PET-OMat-S+D3(BJ) (machine-learned potential) run on WMoS2Te2 [Cm] finished: mean atomic volume = 21.4 Å³ per atom
PET-OMAD-S (machine-learned potential) run on titanium monosilicide (TiSi) [Cmmm] finished: mean atomic volume = 14.1 Å³ per atom
r2SCAN+D3(BJ) run on ZrSnS4 [P2/m] finished: mean atomic volume = 23.1 Å³ per atom
DFT (PBEsol) run on K3Au3Sb2 [R-3m] finished: mean atomic volume = 29.5 Å³ per atom; vs lab value: volume = 29.83 Å³/atom (diffraction)
EAM (force field) run on TiAl2 [I41/amd] finished: mean atomic volume = 16.6 Å³ per atom; vs lab value: TiAl2 (Cmmm): volume = 16.09 Å³/atom (diffraction)
DFT (r2SCAN) run on ScInN2 [Pmm2] finished: mean atomic volume = 12.1 Å³ per atom
PET-OMat-S (machine-learned potential) run on SrMg [Cmmm] finished: mean atomic volume = 36.5 Å³ per atom
DFT (PBEsol) run on O3-type sodium thiochromite finished: mean atomic volume = 17.4 Å³ per atom; vs lab value: volume = 17.77 Å³/atom (300 K, diffraction)